Within PBEsol, LaPd2Sb2 (space group P4/nmm) (+1.12% shear strain between [110] and [001]) is found to have a calculated E$_{g}$ of 0.00 eV. Experiment gives unstrained LaPd2Sb2 (P4/nmm) a band gap of 0 eV (a metal, no gap).
Within PBEsol0, Ge$_{13}$Si (space group R3m) (-3% biaxial strain in the (10-10) plane) is found to have a calculated E$_{g}$ of 1.12 eV.
Within HSE06, a 2D sheet of Bi$_{2}$In$_{2}$SeTe$_{5}$ is found to have a calculated E$_{g}$ of 1.16 eV.
zirconium titanate (space group P$\bar{4}$m2) (at 6 GPa) was studied in PBEsol, where its calculated E$_{g}$ equals 2.37 eV. Experimentally, ZrTiO4 (alloy, Pbcn) at ambient pressure has a band gap of 3.65 eV (diffuse reflectance at room temperature).
Within PBE0+D3(BJ), HfPtS$_{4}$ (space group P2/m) (-0.8% biaxial strain in the (001) plane) is found to have a calculated E$_{g}$ of 1.98 eV.
Within PBE, MgZnO$_{2}$ (space group R3m) (-0.8% biaxial strain in the (0001) plane) is found to have a calculated E$_{g}$ of 1.74 eV. In experiments on Mg0.5Zn0.5O (alloy), the band gap is 4.5 eV (film, metastable solid solution).
Within TASK, AgTlTe (space group Pnma) (+1.6% biaxial strain in the (001) plane) is found to have a calculated E$_{g}$ of 1.40 eV.
Within LDA, Ti$_{8}$CN$_{3}$ (space group C222) (+1.2% biaxial strain in the (001) plane) is found to have a calculated E$_{g}$ of 0.00 eV.
Within revPBE, SiGe (space group P3m1) is found to have a calculated E$_{g}$ of 0.42 eV. In the lab, Si0.5Ge0.5 (alloy, amorphous) shows an optical gap of 1.45 eV (film, hydrogenated a-Si,Ge:H, about 50 at.% Ge, glow discharge, Tauc plot).
Within PBE+D3(BJ), GaB3N3P (space group P3m1) is found to have a calculated E$_{g}$ of 0.00 eV.
TaMo$_{2}$ (space group P$\bar{3}$m1) was studied in r²SCAN, where its calculated E$_{g}$ equals 0.00 eV.
RbKHo$_{2}$S$_{4}$ (space group C2/m) was studied in HSE06, where its calculated E$_{g}$ equals 3.26 eV.
Ga$_{2}$AlSb$_{2}$As (space group P3m1) was studied in HSE06@PBE, where its calculated E$_{g}$ equals 0.83 eV.
Within PBEsol, PtNi3Si4 (space group Pmc21) is found to have a calculated E$_{g}$ of 0.00 eV.
Within PBE, EuCO3 (space group R3m) (at 3 GPa) is found to have a calculated E$_{g}$ of 0.34 eV.
zinc silicon nitride (space group R3m) was studied in PBEsol, where its calculated E$_{g}$ equals 0.70 eV.